Calculated properties

Crystal & Space group & Case & experimental value & Theory & Calculated energy band gap [eV] \\
\hline
scheelite-type BaWO4 & I41/a & on the r2SCAN structure & - & evGW0 & 7.7 \\
Eu2ZnGe2OS6 & P-421m & on the r2SCAN structure & band gap 2.35 eV (powder, diffuse reflectance) & B3LYP & 1.9 \\
KSb & P21/c & - & band gap 0.9 eV & HSE06, corrected for spin-orbit coupling & 1.1 \\
K$_2$ZnSn$_2$Se$_6$ & P4/ncc & cell and ions relaxed in r2SCAN+rVV10 & K2ZnSn2Se6 (tetragonal): band gap 1.71 eV & HSE & 2.5 \\
scheelite-type NaIO$_4$ & - & - & - & r2SCANh & 3.7 \\
Ga$_4$SnS$_7$ & Pc & based on the r2SCAN crystal structure & band gap 3.1 eV (monoclinic) & B3LYP & 3.6 \\
CdTe & - & cell and ions relaxed in r2SCAN+rVV10 & band gap 1.5 eV (bulk) & HSE & 1.6 \\
orthorhombic SrPbO$_3$ & Pnma & - & band gap 1.76 eV (optical) & HSE06+D3 & 1.6 \\
CsCl-type CsAu & - & - & band gap 2.5 eV & r2SCAN+rVV10 & 1.2 \\
rock-salt LiCl & Fm-3m & - & band gap 9.4 eV & HSE06+D3 & 8.2 \\
alpha-LiZnPO$_4$ & - & - & - & RPBE & 4.2 \\
Pb2(VO)3(SeO3)5 & Pnma & on the r2SCAN+U structure & Pb2(VO)3(SeO3)5 (orthorhombic): band gap 3.14 eV & CAM-B3LYP & 7.3 \\